PET-MAD-S 1.6 (machine-learned potential) predicts that wurtzite BN has a mean atomic volume of 5.9 A^3/atom. When BN (F-43m) is measured, the volume is 5.91 Å³/atom (diffraction).
GGA-PBEsol predicts that Mg2NiIr in Fm-3m has a mean atomic volume of 14.2 A^3/atom.
SevenNet-0 (machine-learned potential) gives Ba2SrSnO in P4/mmm a mean atomic volume of 31.8 A^3/atom.
r²SCAN predicts that tetragonal HfZrSi2O8 in I-4 has a mean atomic volume of 9.8 A^3/atom.
GGA-PBEsol predicts that orthorhombic CdZnTe2 in Pmm2 (-2% biaxial strain in the (001) plane) has a mean atomic volume of 30.4 A^3/atom.
PET-MAD-S 1.6 (machine-learned potential) predicts that orthorhombic VHf2NbC4 in Cmmm has a mean atomic volume of 11.3 A^3/atom.
DFT-LDA predicts that AlCoB in P4/nmm has a mean atomic volume of 9.8 A^3/atom.
r²SCAN gives monoclinic Ga2Al4N5As in Cm a mean atomic volume of 12.3 A^3/atom.
DFT-LDA predicts that monoclinic NiPtTe10 in C2/m has a mean atomic volume of 27.0 A^3/atom.
r²SCAN predicts that orthorhombic Sc3As2S in Immm (-1% biaxial strain in the (100) plane) has a mean atomic volume of 19.3 A^3/atom.
SevenNet-l3i5 (machine-learned potential) predicts that NaBa2O6I in Fm-3m has a mean atomic volume of 15.2 A^3/atom.
PET-MAD-S 1.6 (machine-learned potential) gives monoclinic Co2SbAsO2 in P2_1 a mean atomic volume of 12.5 A^3/atom.